crystal, symmetry, experimental value, functional, average volume per atom [Å³ per atom]
Ba3CaCu, Pm-3m, -, DFT (r2SCAN), 52.0
Ca3YAg4, "P4/mmm, no. 123", -, DFT (r2SCAN), 24.8
CuCrRhSe4, Imma, -, DFT (r2SCAN), 19.6
C10H12Br2CuN4O2, "P-1, no. 2", "volume 10.84 Å³/atom (123 K, diffraction)", r2SCAN+rVV10, 10.4
La2Ni4RhSb3, "P-4m2, no. 115", -, DFT (r2SCAN), 19.2
Y3RuAl3Sn2, P-62m, -, DFT (r2SCAN), 22.0
Sr2Pt7ZnP3, "I-4m2, no. 119", -, DFT (r2SCAN), 17.3
Hf4PdGa3, Pmm2, -, DFT (r2SCAN), 18.6